With DFT-HSE06, we obtain for neutral gallium on the indium site in InGa3AsSb3 [R3m] (32-atom host supercell, chemical potentials taken from the elemental phases) (remark: doubtful: it includes the strain energy of another functional's geometry) a formation energy E_f of -0.25 eV. With DFT-r2SCAN, we obtain for the (001) face of In2HfO5 [Cmcm] (film 5.4 angstroms in thickness) a calculated Eg of 1.86 eV. Calculations on the (11-20) face of Hf4C2SbAs [P-6m2] (film 8.4 angstroms in thickness) with DFT-HSE06 yield a calculated Eg of 0.00 eV. With PET-OMat-S (machine-learned potential), we obtain for VO2 [Cmcm] an average volume per atom of 12.6 Å^3/atom. Measurements on VO2 (P21/c) find a volume of 9.84 Å³/atom (diffraction). With DFT-HSE06, we obtain for a neutral vacant boron site in V5GaB2 [I4/mcm] (32-atom host supercell, chemical potentials taken from the elemental phases) (remark: doubtful: it includes the strain energy of another functional's geometry) a formation energy E_f of 3.77 eV. Calculations on a 2D form of Mo2Te2SeS with DFT-HSE06 yield a mixing energy relative to isostructural Mo2SeS3 and Mo2Te3Se sheets of 4.636 meV per atom. With DFT-PBEsol, we obtain for the (110) face of SrMoF6 [I4/m] (film 4.3 angstroms in thickness) a specific surface energy of 0.28 J/m². Calculations on a neutral vacant silicon site (site 5 of 5) in Si5C [Cmc2_1] (60-atom supercell) with DFT-PBEsol yield a mean density of states in a window of roughly ±0.4 eV centred on EF of 0.105 states/eV per atom.